MACE-MPA-0 (machine-learned potential) predicts that Ni8Mg [I4/mmm, no. 139] (remark: without LO-TO splitting) has a highest-frequency Γ mode without LO–TO splitting of 316 cm-1.
PBEsol+DMFT gives Cs2MoBr5I [I4mm, no. 107] a calculated VBM–CBM gap of 0.00 eV.
PET-OMat-S (machine-learned potential) predicts that TaCoP [Pnma, no. 62] has a volume per atom of 12.7 Å³ per atom.
LAK predicts that TiVGe2 [Pmm2, no. 25] (remark: doubtful: it includes the strain energy of another functional's geometry) has an E_form of -0.19 eV per atom.
PET-OMat-S (machine-learned potential) predicts that Ge4Sn4S2Te5Se [P2/m, no. 10] has a volume per atom of 27.3 Å³ per atom.
PET-OMAD-S (machine-learned potential) predicts that K2SrCdSb2 [P-4m2] has a shear modulus (VRH average) of 10.74 GPa, an E_Hill of 27.34 GPa, a C11 of 37.12 GPa, a C12 of 12.40 GPa, a C13 of 12.27 GPa and a C33 of 33.10 GPa.
DFT (PBEsol) gives PdAuAg2Ga6 [P2, no. 3] an E_form of -0.14 eV per atom.
HSE06 hybrid DFT predicts that CaNiSi2 [Cmcm, no. 63] has a calculated VBM–CBM gap of 0.00 eV.
r2SCAN+D3(BJ) gives a freestanding sheet of SnGeBi4Se8 (biaxial strain ε∥ = +4%) (remark: doubtful) an electron work function of 5.93 eV.
rev-vdW-DF2 gives titanium(IV) telluride (TiTe2) [C2/m, no. 12] a volume per atom of 26.5 Å³ per atom. Experimentally, TiTe2 (P-3m1) has a volume of 26.76 Å³/atom (diffraction).
HSE06 hybrid DFT predicts that RuNi2Ga [P4/mmm, no. 123] (lattice fixed to that of FeNi2Ga) (remark: doubtful) has a maximum spin magnetic moment on a single atom of 1.358 μ_B.
DFT (PBEsol) gives CaZrNb2O8 [I-4m2, no. 119] a median optical transition energy of 7.424 eV.
GLLB-SC gives CdZn4SeTe4 [Cm, no. 8] (+3.6% [0001]/[1-100] shear strain) a calculated VBM–CBM gap of 0.86 eV.
DFT (PBEsol) predicts that Sr2ScRuO6 [P-1, no. 2] has a volume per atom of 12.5 Å³ per atom.
DFT (PBEsol) predicts that Pb3CdSnTe5 [R3m] (R3m order with 7% unlike pairs) (remark: doubtful) has a relative energy taking the R3m atomic ordering with 29% unlike-species pairs as zero of 0.863 meV/atom.
HSE06 hybrid DFT predicts that ZrTi3B2 [P-1] has a density of electronic states g(E) within roughly 0.4 eV on either side of the Fermi level of 0.441 states/eV per atom.
r2SCAN+SOC predicts that Sc4ZrN5 [I4/m] has a volume per atom of 11.5 Å³ per atom.
DFT (PBEsol) predicts that U2Ta [P6/mmm, no. 191] has a lowest Γ-point phonon frequency excluding acoustic modes (imaginary reported as negative) of 96.54 cm-1.
RS-DDH predicts that InSeCl7 [P1, no. 1] has a calculated VBM–CBM gap of 5.02 eV.
rev-vdW-DF2 predicts that IBr3 [P-1, no. 2] (under 2 GPa) (remark: doubtful) has an electron effective mass of 0.25 m₀.
DFT (PBEsol) gives Nb3Ti4Ge4 [Immm, no. 71] an E_form of -0.46 eV per atom.
r2SCAN meta-GGA predicts that CaMn2P2 [P-3m1] has a density of electronic states g(E) within roughly 0.2 eV on either side of the Fermi level of 0.622 states/eV per atom, a spin polarization around the Fermi energy of -16.91 % and a maximum spin magnetic moment on a single atom of 2.971 μ_B.
DFT (PBEsol) predicts that TaCo2Al [Fm-3m] (+0.5% biaxial strain in the (001) plane) (remark: doubtful: the smearing may have much effect on the result) has a total magnetic moment per atom of 0.49 μB/atom. Measurements on unstrained TaCo2Al (L2_1, Fm-3m) find a saturation moment per atom of 0.375 μB.
DFT (PBEsol) predicts that Cs2Li4MoO6 [P-3m1, no. 164] (remark: without LO-TO splitting) has a highest-frequency Γ mode without LO–TO splitting of 739 cm-1.
DFT (PBEsol) gives LaCmBr3Cl3 [P-6] (+3% uniaxial strain along [11-20], other dimensions held) a maximum spin magnetic moment on a single atom of 6.731 μ_B, a strain energy Es of 3.034 meV/atom and a stress along the uniaxial loading direction (positive for tension) of 1.288 GPa.
DFT-LDA gives V4Cd5O12 [C2/c, no. 15] a density of electronic states g(E) within roughly 0.4 eV on either side of the Fermi level of 0.596 states/eV per atom, a spin polarization around the Fermi energy of 89.89 % and a maximum spin magnetic moment on a single atom of 1.578 μ_B.
r2SCAN meta-GGA gives Hf2CAs [P63/mmc] an E_form of -1.13 eV per atom.
MN12-SX predicts that zinc aluminate spinel [Fd-3m, no. 227] (+1.5% [001]/[110] shear strain) has a calculated direct band gap of 5.915 eV.
r2SCAN meta-GGA gives Mg7CuO8 [R-3m, no. 166] (under 15 GPa) a density of electronic states g(E) within roughly 0.4 eV on either side of the Fermi level of 0.158 states/eV per atom, a spin polarization around the Fermi energy of -99.98 % and a maximum spin magnetic moment on a single atom of 0.651 μ_B.
HSE06 hybrid DFT predicts that ZnSiSb2 [Pna2_1, no. 33] has a volume per atom of 27.6 Å³ per atom.
r2SCAN meta-GGA predicts that rubidium niobate (RbNbO3) [R3m, no. 160] (lattice fixed to that of KNbO3) has a bulk modulus of 147 GPa.
MACE-MPA-0+D3(BJ) (machine-learned potential) predicts that AgZnInSe3 [Cm, no. 8] has an E_form of -0.47 eV per atom.